Computed values

[PBEsol] rhombohedral SnPdCuAg [R3m, rhombohedral]: volume = 15.9 Å³/atom
[SCAN] monoclinic WTaCSi [C2/m, monoclinic], -1.2% (001) biaxial strain: density of states within about 0.2 eV of the Fermi level = 0.343 states/eV per atom, energy relative to the unstrained cell = 6.263 meV/atom, mean in-plane stress, positive in tension = -6.564 GPa
[mBJ] monoclinic Si₂GeO₆ [C2, monoclinic]: computed band gap = 7.37 eV
[PBE+D3(BJ)] orthorhombic BiLiI₄ [Imma, orthorhombic]: mean electron mass = 0.38 m_e
[r2SCAN] hexagonal Mo₂WN₃ [P-6m2, hexagonal], -2% (11-20) biaxial strain: strain normal to the (11-20) plane = 1.573 %
[PBEsol] TaNSe [P21/c], +0.8% uniaxial strain along [010]: density of states within about 0.4 eV of the Fermi level = 0.139 states/eV per atom, energy relative to the unstrained cell = 0.531 meV/atom, uniaxial stress, positive in tension = 1.560 GPa
[PW91] orthorhombic WCoP [Pnma, orthorhombic]: volume = 12.3 Å³/atom
[PET-MAD-S 1.6 (machine-learned potential)] stannite-type SnCdCu₂Se₄, (001) biaxial strain, ε∥ = +1%, ε⊥ = 0: energy relative to the unstrained cell = 1.869 meV/atom, mean in-plane stress, positive in tension = 1.191 GPa
[PBE] tetragonal VErO₄ [I-4m2, tetragonal]: net moment = 0.50 μB/atom
[PBEsol] trigonal InCuAg₂ [P3m1, trigonal], +0.75% (0001) biaxial strain: energy relative to the unstrained cell = 0.561 meV/atom, mean in-plane stress, positive in tension = 0.925 GPa
[r2SCAN] rhombohedral TiSnPb₂O₆ [R3m, rhombohedral]: computed smallest direct gap = 3.167 eV
[PBE+D3(BJ)] wurtzite CuCl [P6₃mc, hexagonal], uniaxial strain ε = -1% along [1-100]: volume = 19.4 Å³/atom; vs lab value: unstrained CuCl (P63mc): volume 21.25 Å³/atom (diffraction)